compound  space group  system  method  remark  result  observed
Nb2Ta2C2TeS  Pmm2  -  GGA-PBE  -  maximum first-shell bond length around carbon 2.374 angstrom  -
YSc2GaN4  C2/m  -3.6% uniaxial strain along [001]  r²SCAN  -  effective mass of electrons 0.28 m_e  -
CsTe2S6  R-3m  -  rSCAN  doubtful: it includes the strain energy of another functional's geometry  ΔEf 0.01 eV atom⁻¹  -
Rb2KCrF6  Fm-3m  -  GGA-PBE  -  lattice parameter along the a axis 8.964 angstrom; theoretical density 3.468 g/cm3; ⟨dNN⟩ 2.245 angstrom  a = 8.817 Å (diffraction)
half-Heusler NiScSb  F-43m  -  WC  -  ν (Hill average) 0.239; aggregate compressional wave velocity VP 5.579 km s⁻¹; transverse sound velocity vt of the polycrystalline aggregate 3.267 km s⁻¹; Debye temperature from elastic constants 409.1 K  -
AlGa2InO6  Cm  (001) biaxial strain, ε = +1.6%  HSE06@PBE  -  calculated E_gap 3.87 eV  -
KLaNb2O6  P4/mmm  +0.5% biaxial strain in the (100) plane  GGA-PBE  -  cell volume per atom 13.4 Å³/atom  -
BiMnSbTe4  -  freestanding sheet  GGA-PBE  -  ⟨dNN⟩ 2.973 angstrom; distance between the outermost atomic planes 10.77 angstrom; lattice parameter along the a axis 4.296 angstrom; ⟨dNN⟩ (Mn site, 6-fold coordination) 2.915 angstrom  -